DFT results

1. Mg8SeTe7 (space group Pmm2, No. 25), +4.5% axial strain in the [010] direction: DFT-PBEsol electron effective mass 0.18 m_e
2. Cu2MgS4Sn (space group P-42m, No. 111): DFT-r2SCAN volume 20.5 Å³ per atom
3. Ge2In4La2Rh (space group I4/mmm, No. 139): DFT-r2SCAN average DOS within approximately ±0.2 eV of the Fermi level 0.411 states/eV per atom
4. S2Se8Sn3V2 (space group P3m1, No. 156), lattice fixed to that of Ta2Sn3S2Se8: r2SCAN+rVV10 mean nearest-neighbour (NN) spacing 2.599 Å, average distance from the V site to its 6 nearest neighbors 2.533 Å
5. SnCd2S2Se (space group I4mm): DFT-PBEsol average DOS within approximately ±0.2 eV of the Fermi level 0.167 states/eV per atom
6. HgMn2Zn2STe4 (space group P1): DFT-PBEsol net magnetic moment μ 1.00 Bohr magnetons per atom
7. Cd3Hg2S8Zn3 (space group P3m1, No. 156), -0.5% axial strain in the [0001] direction: Stillinger-Weber (force field) volume 22.8 Å³ per atom
8. Al4CaMg4N8Sr (space group P1, No. 1), +0.75% (001) biaxial strain: r2SCANh calculated lowest direct bandgap 3.718 eV
9. InZnVF6 (space group P312), spins ferromagnetic: DFT (LDA) maximum spin magnetic moment on a single atom 1.838 μB
10. PoY (space group Fm-3m, No. 225): DFT-PBEsol density ρ 8.104 g/cm^3, mean nearest-neighbour (NN) spacing 3.125 Å, lattice constant a 6.250 Å, average distance from the Y site to its 6 nearest neighbors 3.125 Å [observed: a = 6.251 Å (X-ray diffraction)]
11. NaSrHgBi (space group F-43m), -4.5% biaxial strain in the (001) plane: DFT (LDA) (remark: doubtful: the gap is so narrow that the bands may be crossed or inverted) calculated lowest direct bandgap 0.212 eV
12. CaGe2Mn2Sc (space group P-3m1, No. 164), parallel spin alignment: AM05 volume 18.4 Å³ per atom